Q: What does GGA-PBE give for monoclinic Mn2PCl [Cm] ((001) in-plane biaxial strain of +2.4%)?
A: The near-Fermi-level density of states (DOS, window half-width ≈ 0.4 eV) is 0.650 states/eV per atom and the maximum atom-resolved spin moment is 3.428 Bohr magnetons.

Task: estimate the GFN1-xTB (tight binding) result for orthorhombic ordered Si0.5Ge0.5 [Pmna] (remark: without LO-TO splitting).
Answer: highest optical phonon frequency at Γ 438 1/cm
Measurements on Si0.5Ge0.5 (diamond-type random alloy, Fd-3m) find a highest zone-centre phonon of 490 cm⁻¹ (film, 300 K, Raman scattering).

Q: What does LDA give for rhombohedral PbSnCSe [R3m]?
A: The CBM effective mass is 0.32 m0.

Task: estimate the r²SCAN result for cubic BaAl2 [Fd-3m] (remark: without LO-TO splitting).
Answer: highest optical phonon frequency at Γ 240 1/cm

Q: What does SevenNet-0 (machine-learned potential) give for tetragonal NaCa [P4/mmm] (remark: without LO-TO splitting)?
A: The highest optical phonon frequency at Γ is 123 1/cm.

Task: estimate the GGA-PBE result for In3PAsBi [Pm] (+0.8% biaxial strain in the (001) plane).
Answer: V/N 32.1 Å³/atom

Q: What does LDA give for Pb5Ge2Si5 [P3m1] (at 4 GPa)?
A: The unit-cell parameter a is 3.721 Å, the lattice parameter c is 24.39 Å, the mass per unit volume is 7.501 g/cm³, the mean distance to the closest neighbouring atom is 2.519 Å, the minimum first-shell coordination distance d_min of Pb is 2.613 Å and the longest Pb–neighbour distance in the first coordination sphere is 3.222 Å.

Q: What does r²SCAN give for CaSO4 [F-43m] (-2% uniaxial strain along [111])?
A: The V/N is 25.3 Å³/atom.
In the lab, unstrained CaSO4 (Cmcm) shows a volume of 12.73 Å³/atom (diffraction).